DFT results

DFT-PBEsol gives tetragonal YTaCu₂Si₄ (P4mm, No. 99) ((110) plane strained biaxially by +0.8%) an atomic volume of 15.7 Å³/atom. vdW-DF-cx predicts that rhombohedral ordered PbTe₀.₅S₀.₅ (R-3m, No. 166) has an atomic volume of 30.1 Å³/atom. RPBE gives 3C-SiC (F-43m) an atomic volume of 10.6 Å³/atom. Experiment gives it a volume of 10.35 Å³/atom (diffraction). MACE-MPA-0 (machine-learned potential) predicts that monoclinic ordered InGa₀.₅Al₀.₅O₃ (Cm, No. 8) has an atomic volume of 12.3 Å³/atom. DFT-PBE predicts that orthorhombic WTi₃O₈ (Cmmm, No. 65) has an atomic volume of 11.0 Å³/atom. DFT-PBEsol gives orthorhombic ordered In₀.₄Ga₀.₆P₀.₄As₀.₆ (Imm2, No. 44) (-3% axial strain in the [001] direction) an atomic volume of 23.5 Å³/atom. DFT-PBE gives wurtzite MgS (P63mc) an atomic volume of 23.0 Å³/atom. In experiments on MgS (Fm-3m), the volume is 17.61 Å³/atom (diffraction). DFT-PBEsol predicts that rhombohedral In₅Sn (R32, No. 155) has an atomic volume of 25.8 Å³/atom. DFT-PBEsol gives TaNbO5 (P2/m) an atomic volume of 12.3 Å³/atom. DFT-PBE gives trigonal GaNO₄ (P3₂21, No. 154) an atomic volume of 10.6 Å³/atom. DFT-PBE predicts that hexagonal KCl (P6₃/mmc, No. 194) has an atomic volume of 39.8 Å³/atom. In experiments on KCl (Fm-3m), the volume is 31.15 Å³/atom (diffraction). MACE-MPA-0 (machine-learned potential) gives monoclinic ordered AlP₀.₂₅Sb₀.₅As₀.₂₅ (Pm, No. 6) an atomic volume of 25.5 Å³/atom.